Crystal  Space group  Case  Method  Remark  Result  measured
GaIn3O6  No. 146  (0001) plane strained biaxially by -3%  PBEsol  -  volume 12 Å³ per atom  -
Zr3C  No. 167  -  PBEsol  -  elastic constant C33 230.4 GPa; elastic constant C44 57.09 GPa  -
ReMo3S8  No. 25  (010) plane strained biaxially by -3%  r²SCAN+D3(BJ)  -  volume 17 Å³ per atom  -
NbMoS4  P-6m2  +3% biaxial strain in the (0001) plane  PBE+D3(BJ)  -  strain normal to the (0001) plane -0.685 %  -
HfTaTiO6  Imm2  -  r²SCAN+rVV10  doubtful: it includes the strain energy of another functional's geometry  energy of formation -3.3 eV per atom  -
Ge5C3  No. 215  -1% strain applied along the [001] axis  GFN1-xTB (tight binding)  -  lowest optical phonon at the zone centre (negative if imaginary) 112.5 cm⁻¹  -
CsCl-type AlCo  -  -  rev-vdW-DF2  -  elastic constant C44 144.0 GPa; Poisson's ratio (Hill average) 0.248; longitudinal speed of sound in a polycrystal 7.332 km/s; transverse speed of sound in a polycrystal 4.245 km/s; elastic Debye temperature 623.1 K  Debye temperature 630 K (calorimetric, adiabatic low-temperature calorimetry)
GeSi11  No. 156  -  MACE-MPA-0 (machine-learned potential)  -  energy of formation 0.0 eV per atom  -
AlMn2F9  No. 15  -  r2SCAN  -  net moment 0.7 μB per atom  -
Ti3Mo5N8  Pmm2  -1.5% uniaxial strain along [001]  PBEsol  -  density of states within about 0.4 eV of the Fermi level 0.317 states/eV per atom  -
WReS2Te2  P-6m2  -  PBE  -  density of states within about 0.2 eV of the Fermi level 0.407 states/eV per atom  -
CdNa6Br8  No. 225  -  revPBE  -  calculated band gap 3.6 eV  -